- monoclinic cesium sodium iridium oxide (Cs₂Na₂IrO₄) [C2/m]: r2SCAN volume per atom 18.2 Å3/atom
- rhombohedral B36 C1 Ca3 Ge9 [R3m]: r2SCAN volume per atom 10.4 Å3/atom
- chalcopyrite CuGaTe₂ [I4̄2d]: HSE06 volume per atom 27.6 Å3/atom
- trigonal calcium zinc fluoride (CaZn₂F₆) [P3̄1m]: r2SCAN+rVV10 volume per atom 12.8 Å3/atom
- ScCu2Al [Fm-3m]: r2SCAN volume per atom 14.6 Å3/atom
- orthorhombic rubidium lanthanum fluoride (RbLaF₄) [Pnma]: r2SCAN volume per atom 16.8 Å3/atom; vs lab value: volume 16.84 Å³/atom (295 K, diffraction)
- trigonal zirconium aluminum carbide (ZrAl₄C₄) [P3̄m1]: r2SCAN volume per atom 11.8 Å3/atom
- α-SeO₂: r2SCAN+rVV10 volume per atom 14.5 Å3/atom; vs lab value: volume 14.65 Å³/atom (173 K, diffraction)